Simulation summary

Compound  Space group  Case  experiment  Method  Remark  Result
Mg2LaTaO6  R-3  -  -  DFT (PBEsol)  -  unit-cell parameter a 5.567 angstrom; c 14.28 angstrom; density 6.039 g/cc; mean nearest-neighbour distance 2.044 angstrom; minimum first-shell coordination distance d_min of La 2.398 angstrom; maximum distance from La to its first-shell neighbors 2.398 angstrom
TaP  P63/mmc, No. 194  under 2.5 GPa  TaP (NbAs type, I41md) at ambient pressure: density = 10.9 g/cm³  DFT (PBE)  -  unit-cell parameter a 3.278 angstrom; c 6.721 angstrom; density 11.25 g/cc; mean nearest-neighbour distance 2.531 angstrom; minimum first-shell coordination distance d_min of P 2.531 angstrom; maximum distance from P to its first-shell neighbors 2.531 angstrom
Ba3HfO5  I4/mcm  -  -  DFT-LDA  doubtful  unit-cell parameter a 7.156 angstrom
Ga2AlBAs4  P3m1  -3% uniaxial strain along [1-100]  -  DFT (PBEsol)  -  unit-cell parameter a 3.758 angstrom; c 12.86 angstrom; density 4.938 g/cc; mean nearest-neighbour distance 2.286 angstrom; minimum first-shell coordination distance d_min of Ga 2.373 angstrom; maximum distance from Ga to its first-shell neighbors 2.449 angstrom
BaCeO2F2  R3m, No. 160  -  -  DFT (PBE)  -  unit-cell parameter a 4.107 angstrom; c 20.86 angstrom; density 5.680 g/cc; mean nearest-neighbour distance 2.356 angstrom; minimum first-shell coordination distance d_min of O 2.059 angstrom; maximum distance from O to its first-shell neighbors 2.916 angstrom
CaGa2S4  Cccm, No. 66  +1.5% [100] uniaxial strain  -  DFT (PBEsol)  -  unit-cell parameter a 6.059 angstrom; cell parameter along the b axis 9.945 angstrom; c 10.00 angstrom; density 3.392 g/cc; mean nearest-neighbour distance 2.375 angstrom; minimum first-shell coordination distance d_min of Ca 2.952 angstrom
CdCrNiO4  Cmcm, No. 63  -  -  PBE+U  -  unit-cell parameter a 6.041 angstrom; cell parameter along the b axis 9.190 angstrom; c 6.555 angstrom
HfSeS  P-3m1, No. 164  -  -  PBE+D3(BJ)  -  unit-cell parameter a 3.656 angstrom; c 23.67 angstrom; density 7.016 g/cc; mean nearest-neighbour distance 2.601 angstrom; minimum first-shell coordination distance d_min of S 2.548 angstrom; maximum distance from S to its first-shell neighbors 2.549 angstrom
TaReSi  Ima2  +1.5% biaxial strain in the (100) plane  TaReSi (orthorhombic TiFeSi-type, Ima2): a = 7.002, b = 11.614, c = 6.605 Å (diffraction, on the paper's own axes)  DFT (r2SCAN)  -  unit-cell parameter a 6.859 angstrom; cell parameter along the b axis 11.69 angstrom; c 6.774 angstrom; density 14.50 g/cc; mean nearest-neighbour distance 2.533 angstrom; minimum first-shell coordination distance d_min of Re 2.419 angstrom
epsilon-GaSe  -  -  a = 3.75, c = 15.9 Å (ε); GaSe (hexagonal): density = 5.03 g/cm³ (300 K)  PBE+D3(BJ)  -  unit-cell parameter a 3.774 angstrom; c 15.84 angstrom; density 5.055 g/cc; mean nearest-neighbour distance 2.460 angstrom
Cd6TeS3Se2  Cm  +1% biaxial strain in the (001) plane  -  DFT (r2SCAN)  -  unit-cell parameter a 16.03 angstrom; cell parameter along the b axis 4.349 angstrom; c 10.09 angstrom; density 5.176 g/cc; mean nearest-neighbour distance 2.606 angstrom; minimum first-shell coordination distance d_min of S 2.556 angstrom
FeCoAs2  Pmn21  -  -  DFT (PBEsol)  -  unit-cell parameter a 3.399 angstrom; cell parameter along the b axis 5.196 angstrom; c 5.804 angstrom; density 8.573 g/cc; mean nearest-neighbour distance 2.287 angstrom; minimum first-shell coordination distance d_min of Fe 2.291 angstrom
Pb2ZrTiO6  I4mm, No. 107  -  -  DFT (PBE)  -  unit-cell parameter a 5.695 angstrom; c 8.654 angstrom; density 7.686 g/cc; mean nearest-neighbour distance 2.050 angstrom; minimum first-shell coordination distance d_min of Ti 1.798 angstrom; maximum distance from Ti to its first-shell neighbors 1.988 angstrom
MgCd3Zn2O6  Cm  +0.8% biaxial strain in the (001) plane  -  DFT (PBE)  -  unit-cell parameter a 18.52 angstrom; cell parameter along the b axis 3.469 angstrom; c 5.388 angstrom; density 5.644 g/cc; mean nearest-neighbour distance 2.069 angstrom; minimum first-shell coordination distance d_min of Zn 1.977 angstrom
HgZnTe2  P3m1  +0.75% biaxial strain in the (0001) plane  -  DFT (PBE)  -  unit-cell parameter a 4.559 angstrom; c 7.439 angstrom; density 6.464 g/cc; mean nearest-neighbour distance 2.743 angstrom; minimum first-shell coordination distance d_min of Te 2.685 angstrom; maximum distance from Te to its first-shell neighbors 2.859 angstrom
HfTiO4  P2/c, No. 13  -  HfTiO4 (Pbcn): density = 7.21 g/cm³  DFT (PBE)  -  unit-cell parameter a 4.785 angstrom; cell parameter along the b axis 5.621 angstrom; c 5.082 angstrom; density 7.061 g/cc; mean nearest-neighbour distance 1.941 angstrom; angle between the a and c axes of the conventional cell 92.45 deg
VCuBr2F  P2/m, No. 10  -  -  DFT (r2SCAN)  -  unit-cell parameter a 4.023 angstrom; cell parameter along the b axis 3.646 angstrom; c 7.160 angstrom; density 4.763 g/cc; mean nearest-neighbour distance 2.333 angstrom; angle between the a and c axes of the conventional cell 103.2 deg
YAlO3  R-3c, No. 167  starting from the R-3c structure  YAlO3 (Pnma): density = 5.37 g/cm³ (298 K, Ce-activated)  DFT (PBEsol)  -  unit-cell parameter a 5.265 angstrom; c 12.61 angstrom; density 5.394 g/cc; mean nearest-neighbour distance 1.959 angstrom; min. NN distance for Al 1.893 angstrom
BC8 Ge  -  under 3 GPa  Ge (Ia-3) at ambient pressure: a = 6.932 Å; Ge (δ, cubic, Ia-3): density = 5846 kg/m³ (metastable, decompressed from high pressure)  DFT (PBEsol)  -  unit-cell parameter a 6.853 angstrom; density 5.995 g/cc; mean nearest-neighbour distance 2.445 angstrom; minimum first-shell coordination distance d_min of Ge 2.445 angstrom; maximum distance from Ge to its first-shell neighbors 2.460 angstrom; relative volume variation -4.091 %
CoCu2  I4/mmm, No. 139  -  -  DFT (PBE)  -  unit-cell parameter a 2.493 angstrom; c 11.23 angstrom; density 8.849 g/cc; mean nearest-neighbour distance 2.493 angstrom
InGaZnO4  R3m, No. 160  (0001) in-plane biaxial strain of +2%  InGaZnO4 (amorphous): density = 5.9 g/cm³ (film, X-ray reflectivity)  DFT (PBEsol)  -  unit-cell parameter a 3.381 angstrom; c 25.25 angstrom; density 6.257 g/cc; mean nearest-neighbour distance 1.988 angstrom; minimum first-shell coordination distance d_min of O 1.931 angstrom; maximum distance from O to its first-shell neighbors 2.214 angstrom
B2NP  P3m1, No. 156  +1% [0001] uniaxial strain  -  DFT (PBEsol)  -  unit-cell parameter a 2.872 angstrom; c 4.901 angstrom; density 3.158 g/cc; mean nearest-neighbour distance 1.695 angstrom; minimum first-shell coordination distance d_min of P 1.847 angstrom; maximum distance from P to its first-shell neighbors 1.995 angstrom
ZrTiSi4  Amm2, No. 38  (001) in-plane biaxial strain of +1%  -  DFT (PBE)  -  unit-cell parameter a 3.665 angstrom; cell parameter along the b axis 3.658 angstrom; c 14.12 angstrom; density 4.410 g/cc; mean nearest-neighbour distance 2.564 angstrom; minimum first-shell coordination distance d_min of Ti 2.645 angstrom
MgZn3S4  P3m1, No. 156  -  -  DFT (PBEsol)  -  unit-cell parameter a 3.833 angstrom; c 12.58 angstrom; density 3.617 g/cc; mean nearest-neighbour distance 2.332 angstrom
V2W2CN3  Pmm2, No. 25  (001) in-plane biaxial strain of +1%  -  DFT (PBEsol)  -  unit-cell parameter a 2.778 angstrom; cell parameter along the b axis 2.847 angstrom; c 9.616 angstrom; density 11.43 g/cc; mean nearest-neighbour distance 2.113 angstrom; minimum first-shell coordination distance d_min of W 2.101 angstrom
Au5CuSn6  P-3m1  +0.8% biaxial strain in the (0001) plane  -  DFT (r2SCAN)  -  unit-cell parameter a 4.360 angstrom; c 16.36 angstrom; density 10.86 g/cc; mean nearest-neighbour distance 2.766 angstrom; minimum first-shell coordination distance d_min of Au 2.572 angstrom; maximum distance from Au to its first-shell neighbors 2.890 angstrom
DyTaO4  P2/c, No. 13  (010) in-plane biaxial strain of -1%  DyTaO4 (P2/c): a = 5.14 Å (on the paper's own axes)  DFT (PBEsol)  -  unit-cell parameter a 5.068 angstrom; cell parameter along the b axis 5.490 angstrom; c 5.249 angstrom; density 9.335 g/cc; mean nearest-neighbour distance 1.974 angstrom; minimum first-shell coordination distance d_min of Dy 2.255 angstrom
TiCoGe  P-62m  -0.75% biaxial strain in the (0001) plane  unstrained TiCoGe (Fe2P type, hexagonal, P-62m): a = 6.222, c = 3.727 Å (X-ray diffraction)  DFT (PBE)  -  unit-cell parameter a 6.130 angstrom; c 3.784 angstrom; density 7.258 g/cc; mean nearest-neighbour distance 2.461 angstrom; minimum first-shell coordination distance d_min of Ge 2.375 angstrom; maximum distance from Ge to its first-shell neighbors 2.663 angstrom
ScZrTaV  Pmm2  +1.5% biaxial strain in the (001) plane  -  DFT (PBEsol)  -  unit-cell parameter a 3.410 angstrom; cell parameter along the b axis 4.538 angstrom; c 4.849 angstrom; density 8.147 g/cc; mean nearest-neighbour distance 2.865 angstrom; minimum first-shell coordination distance d_min of V 2.857 angstrom
B-Ta2O5  -  (001) in-plane biaxial strain of +1.2%  Ta2O5 (C2/c): a = 12.785, b = 4.854, c = 5.528 Å (X-ray powder diffraction, on the paper's own axes); unstrained Ta2O5 (phase not stated): density = 8.2 g/cm³ (printed as specific gravity)  DFT (r2SCAN)  -  unit-cell parameter a 13.00 angstrom; cell parameter along the b axis 4.931 angstrom; c 5.492 angstrom; density 8.588 g/cc; mean nearest-neighbour distance 1.903 angstrom; minimum first-shell coordination distance d_min of Ta 1.847 angstrom
CdMnTe2  Cmmm  +1% biaxial strain in the (100) plane  -  DFT (PBE)  -  unit-cell parameter a 8.510 angstrom; cell parameter along the b axis 12.08 angstrom; c 4.159 angstrom; density 6.564 g/cc; mean nearest-neighbour distance 2.975 angstrom; minimum first-shell coordination distance d_min of Mn 2.974 angstrom
Sr2HfTiO6  P4/mmm, No. 123  under 12 GPa  -  DFT (PBEsol)  -  unit-cell parameter a 5.531 angstrom; c 3.940 angstrom; density 6.855 g/cc; mean nearest-neighbour distance 2.095 angstrom; minimum first-shell coordination distance d_min of O 1.902 angstrom; maximum distance from O to its first-shell neighbors 2.009 angstrom